Computed values

DFT-LDA predicts that cupric selenite [P-1] (remark: not the ground state) has a volume of 12.8 Å³ per atom. When CuSeO3 (P21/c) is measured, the volume is 13.36 Å³/atom (diffraction).
hybrid DFT (HSE06) predicts that YSc3C2 [R-3m] has a volume of 19.0 Å³ per atom.
MGGAC gives La4S2TeSeH4 [C2/m] (under biaxial strain of -0.75% in the (010) plane) a calculated Eg (direct) of 2.725 eV.
LDA (VWN) gives EuZn2GaSi [I4mm] a magnetization M of 1.37 μB per atom.
hybrid DFT (HSE06) predicts that Sc6RhP2 [P-62m] (remark: without LO-TO splitting) has a highest phonon wavenumber at q = 0 (without LO–TO splitting) of 301 cm⁻¹.
PET-OMAD-S (machine-learned potential) gives CdHgZn3Se5 [Imm2] (remark: without LO-TO splitting) a highest phonon wavenumber at q = 0 (without LO–TO splitting) of 225 cm⁻¹.
DFT (PBEsol) gives NbMoSi4C6 [Pmm2] a frequency of the lowest Γ-point optical mode (negative values denote imaginary frequencies) of 54.88 cm⁻¹.
evGW0@r²SCAN gives BaZnOSe [P63mc] (using the BaZnOS cell parameters) a calculated Eg (direct) of 3.933 eV.